* Li4HgP2 [Immm]: r2SCAN+rVV10 density 3.26 g/cc, energy above the lowest-energy combination of other phases 119 meV per atom, cohesive energy 2.55 eV per atom
* ZnNiO2 [Fd-3m]: r2SCAN+U enthalpy of formation -1.41 eV per atom
* monazite-type bismuth phosphate: r2SCAN (remark: without LO-TO splitting) highest optical phonon frequency at Γ 1068 1/cm; vs measured: highest zone-centre phonon = 1076 cm⁻¹ (FTIR of powder)
* PtInGa [F-43m]: r2SCAN flat-surface absorptance averaged over the solar spectrum 24 %, plasmonic figure of merit −ε′/ε″ at 633 nm 2.15, R at 633 nm 80 %, visible light transmittance of a film 10 nm thick 51 %, reflectance difference between polarizations at 633 nm 0 points, ratio of the two largest principal plasma energies (smaller/larger) 1
* KIrB [P4/nmm], wavelength: 633, thickness: 10: PBEsol a* minus b* in the CIE L*a*b* colour space -3
* cesium tin fluoride [Pnma]: r2SCAN mean atomic volume 22.4 Å³ per atom; vs measured: CsSnF3 (P21/c): volume = 22.72 Å³/atom (296 K, diffraction)
* Ir3Se8 [R-3]: r2SCAN CIELAB chroma 2, lightness L* 73, CIE a* -2, b* 0.00, flat-surface absorptance averaged over the solar spectrum 59 %, visible light transmittance of a film 200 nm thick 0.0 %
* Li4CdP2 [R-3m]: r2SCAN+rVV10 (remark: without LO-TO splitting) highest optical phonon frequency at Γ 417 1/cm
* β-manganese(II) sulfide: r2SCAN+rVV10 enthalpy of formation -1.10 eV per atom; vs measured: formation enthalpy = -47.6 kcal/mol (β, sphalerite, 298 K)
* scandium dichloride [R3m]: PBEsol (remark: the magnetic order is undecided) largest local moment 0.49 μ_B, μ_0M_s 0.16 T, unsigned degree of spin polarisation at EF 40 %, lowest energy among non-FM spin configurations, referenced to FM 1 meV per magnetic atom
* Ca2Rb2Si3O9 [Pc]: HSE06 calculated band-gap energy 5.79 eV
* Ba3Na2Te2F4 [I4/mmm]: r2SCAN+rVV10 mean atomic volume 24.9 Å³ per atom